Calculated properties

crystal & symmetry & system & experiment & method & remark & result \\
\hline
(11$\bar{2}$0) LiAlS$_2$ surface & R3m & t$_{film}$ = 7.6 Å & - & HSE06@PBE & - & calculated band gap 3.66 eV \\
Si$_5$GeC$_6$ & P31m & - & - & DFT (PBEsol) & - & static dielectric constant 10.7 \\
Ta$_2$O$_5$ & Pbam & - & Ta2O5 (Pmmm): volume 12.73 Å³/atom (diffraction) & DFT (PBE) & - & volume 17.8 Å³/atom \\
C49 HfSi2 & Cmcm & neutral Si vacancy (next to 4 Hf and 4 Si), 30-atom cell, Hf-rich & - & r2SCAN meta-GGA & - & formation energy 0.66 eV \\
Pt2Mo-type VNi$_2$ & Immm & - & a = 2.559, b = 3.549, c = 7.641 Å (diffraction, on the paper's own axes) & DFT-LDA & - & lattice constant a 2.462 Å; lattice constant b 3.496 Å; lattice constant c 7.420 Å \\
Pd2GeSi & Pmn21 & (100) surface, 7.0 Å film & - & DFT (PBE) & - & density of states within about 0.2 eV of the Fermi level 0.392 states/eV per atom \\
Ta$_2$CrV$_2$N$_5$ & P3m1 & carbon-on-nitrogen substitution (C$_{N}$) (site 4 of 5), 20% C doping & - & DFT (PBE) & - & density of states within about 0.4 eV of the Fermi level 0.419 states/eV per atom \\
(001) NaLiV$_2$O$_6$ surface & C2/c & t$_{film}$ = 5.4 Å & - & DFT (PBEsol) & - & mean distance to the nearest neighbour 1.783 Å; distance between the film's outermost nuclei 5.239 Å; shortest distance between two atoms 1.633 Å \\
VMnAlC & P$\bar{6}$m2 & tin-on-aluminum substitution (Sn$_{Al}$) (next to 6 Al and 6 Mn), 12.5% Sn doping & - & DFT (PBE) & - & density of states within about 0.4 eV of the Fermi level 0.758 states/eV per atom; spin polarisation near the Fermi level 5.42 %; net spin moment of the cell 11.28 μB; largest spin moment on one atom 1.548 μB \\
Sc$_2$GaIn$_3$N$_6$ & C2/m & - & - & DFT (PBEsol) & - & mean distance from Sc to its 6 nearest neighbours 2.242 Å; mean distance from Ga to its 6 nearest neighbours 2.184 Å \\
(110) LaSO surface & Cmce & t$_{film}$ = 5.4 Å & - & DFT (PBE) & doubtful: it includes the strain energy of another functional's geometry & surface energy 0.89 J/m2 \\
CoAgCu & P3m1 & - & - & DFT (PBEsol) & not the ground state & magnetic moment 0.53 μB/atom \\